First-principles data

* HfSnO4 (100) [Cmmm], t_film = 6.7 Å: HSE06@PBE computed band-gap energy 3.51 eV
* In3P2As [P3m1]: HSE03 computed band-gap energy 0.86 eV
* SnGe3 [P-4m2]: DFT (PBEsol) computed band-gap energy 0.00 eV
* HfZrO4 [P21]: HSE06@PBE computed band-gap energy 6.05 eV
* Ta2O5 (010) [Pmmn], t_film = 19.5 Å: DFT (r2SCAN) computed band-gap energy 1.45 eV; vs experiment: bulk Ta2O5 (phase not stated): band gap 4.0 eV
* Ga2S3 (100) [Imm2], t_film = 12.6 Å: DFT-LDA computed band-gap energy 1.80 eV; vs experiment: bulk Ga2S3 (Cc): band gap 3.2 eV
* wurtzite AlP (11-20), t_film = 5.8 Å: HSE06@PBE computed band-gap energy 2.03 eV; vs experiment: bulk AlP (F-43m): band gap 2.45 eV (300 K, indirect)
* CdI2-type PtO2: GLLB-SC computed band-gap energy 2.40 eV; vs experiment: PtO2 (P-3m1): band gap 1.8 eV (nanostructure, quoted from Jin et al.)